SrMgAg (No. 129) | HSE | computed band gap: 0.00 eV
Cu3Si (P63/mmc), (0001) surface, 4.1 Å film | r²SCAN | work function: 4.69 eV
ZrTi3Ru2 (P4/mmm), Mg substituting for Ti (13-fold site), 1 in 12 | HSE | density of states within about 0.4 eV of the Fermi level: 0.518 states/eV per atom
PdTe (No. 160), (112̄0) surface, 5.5 Å thick layer | GGA-PBEsol | surface energy: 0.58 J/m2
Ti₃Br₂Cl₄ (No. 1) | HSE06+D3 | volume: 20.4 Å³/atom
Ca₂Pd₂Ga (No. 15), (010) surface, 8.5 Å thick layer | r²SCAN | density of states within about 0.2 eV of the Fermi level: 0.505 states/eV per atom
SrY₂O₄ (No. 227), indium dopant on an yttrium site, 1/8 substitution | HSE | computed widest gap near the Fermi level: 4.773 eV | computed gap between filled and empty levels: 4.773 eV [experiment: undoped SrY2O4 (Pnma): band gap 6.1 eV (vacuum-ultraviolet reflectance)]
Mo₂Ru₃Ni (No. 187), (112̄0) surface, 5.4 Å thick layer | r²SCAN | magnetic moment: 0.29 μB/atom
CdCoOS, (100)-oriented slab, approximately 11 Å thick, indexed in the ordered unit cell, with Ca on the outermost Cd sites | BEEF-vdW (remark: doubtful: the cells may differ in a second way, such as a distortion that only some of them made, so their differences needn't come from the stated change) | work function: 4.60 eV
ZrNi₂Al₅ (No. 139), hafnium dopant on a zirconium site, 1/5 substitution | r²SCAN | substitution energy: 0.37 eV
ordered Rb₀.₅Na₀.₅MgBi (No. 99) | r²SCAN | lattice constant a: 4.813 Å | lattice constant c: 8.771 Å | density: 4.699 g/cm³ | mean distance to the nearest neighbour: 3.179 Å | mean distance from Mg to its 4 nearest neighbours: 2.986 Å
W2Mo3S9Se, sheet | HSE | lattice constant a: 3.167 Å | lattice constant b: 27.42 Å | height between the outermost atoms: 3.320 Å
NiNb₂S₄Se₂ (No. 12), atomically thin sheet, 2 ML | SG4 | work function: 5.28 eV
Ta₃W₂Mo (No. 156), vanadium dopant on a molybdenum site, 1/6 substitution | r²SCAN | lattice constant a: 4.577 Å | lattice constant c: 5.523 Å | mean distance from the doped site to its 8 nearest neighbours: 2.781 Å | change in volume per atom: -0.265 %
Sc₃RhGaAl₂Ge₂ (No. 38) | r²SCAN | volume: 17.3 Å³/atom
Sr₂ZnGa₄Ge₃ (No. 115), neutral native zinc interstitial, 40-atom simulation cell | GGA-PBEsol | density of states within about 0.4 eV of the Fermi level: 0.325 states/eV per atom